Simulation summary

r2SCAN-L gives Ga substituting for Sn in PbSnS2 [R-3m] (1 in 8) (remark: doubtful: it includes the strain energy of another functional's geometry) a substitution energy E_sub of 0.43 eV.
r2SCAN meta-GGA predicts that WBaN3 [P1] has a unit-cell parameter a of 3.722 Å, a cell length b of 6.609 Å and a c-axis lattice parameter of 6.880 Å.
r2SCAN meta-GGA gives NiSrH6 [R-3m] a computed VBM–CBM gap of 2.52 eV.
HSE06 hybrid DFT gives LuRbO2 [P63/mmc] a cell volume per atom of 16.4 Å³/atom. In the lab, LuRbO2 (R-3m) shows a volume of 15.98 Å³/atom (diffraction).